First-principles data

Bi<sub>2</sub>CaNa in P4/mmm, #123, (100) surface by DFT-r2SCAN -> work function φ 3.41 eV
δ-Al<sub>3</sub>FeSi<sub>2</sub> in Pbcn, #60, (100) surface, NSP calculation by DFT-PBEsol -> work function φ 4.60 eV
Cu3Au4Al in I4/mmm, (101) surface by DFT-r2SCAN -> work function φ 4.80 eV
CaCo<sub>2</sub>Si<sub>3</sub> in I4/mmm, #139, (114) surface, NSP calculation by DFT-r2SCAN -> work function φ 3.99 eV
Cu<sub>2</sub>GaPt in P4/mmm, #123, (110) surface by DFT-r2SCAN -> work function φ 4.90 eV
Al<sub>2</sub>Pd<sub>5</sub>Si in Pbam, #55, (041) surface by DFT-r2SCAN -> work function φ 4.91 eV
C40 niobium disilicide in P6<sub>2</sub>22, #180, (10-12) surface by DFT-r2SCAN -> work function φ 4.75 eV; vs measured: NbSi2 (P6222): work function = 4.34 eV
dihafnium nitride in P-3m1, #164, (0001) surface by DFT-r2SCAN -> work function φ 4.72 eV
Zr2CoAs in P21/m, (20-1) surface by DFT-r2SCAN -> work function φ 3.67 eV
Al<sub>4</sub>GdLa in F-43m, #216, (110) surface by DFT-r2SCAN -> work function φ 3.78 eV
Hf<sub>4</sub>MgN<sub>5</sub> in C2/m, #12, (201) surface by DFT-r2SCAN -> work function φ 2.68 eV
Ni<sub>5</sub>Ta<sub>2</sub> in Ibam, #72, (101) surface, NSP calculation by DFT-r2SCAN -> work function φ 4.77 eV
Cl<sub>3</sub>La<sub>3</sub>Si in I4<sub>1</sub>32, #214, (100) surface by DFT-r2SCAN -> work function φ 2.44 eV
RhAuBe2 in Fm-3m, (111) surface by DFT-r2SCAN -> work function φ 4.99 eV
Ir<sub>3</sub>Si<sub>2</sub> in P-3m1, #164, (11-20) surface by DFT (LDA) -> work function φ 5.40 eV
Ni2B in I4/mcm, (332) surface, no spin by DFT-PBEsol -> work function φ 5.14 eV
cobalt in Im-3m, #229, (110) surface by RPBE -> work function φ 4.74 eV; vs measured: Co (P63/mmc): work function = 5 eV (UPS)
α-tin in Fd-3m, #227, (211) surface by r²SCAN+rVV10 -> work function φ 4.11 eV; vs measured: Sn (phase not stated): work function = 4.42 eV (relatively uncertain value, contact potential difference)
Pd<sub>2</sub>SrTl<sub>2</sub> in Pnma, #62, (001) surface by DFT-r2SCAN -> work function φ 3.17 eV
CoNbRu in Imma, #74, (013) surface by DFT-r2SCAN -> work function φ 4.57 eV
CoNb<sub>4</sub>Si in P4/mcc, #124, (211) surface, NSP calculation by DFT-PBEsol -> work function φ 4.36 eV
Si<sub>4</sub>W<sub>3</sub>Zr<sub>2</sub> in Pnma, #62, (101) surface by DFT-r2SCAN -> work function φ 3.99 eV
C<sub>3</sub>Hf<sub>2</sub>Nb<sub>2</sub> in C2/m, #12, (201) surface by DFT-PBEsol -> work function φ 3.58 eV
Fe3Al2Si in P-3m1, (11-20) surface by DFT-r2SCAN -> work function φ 4.53 eV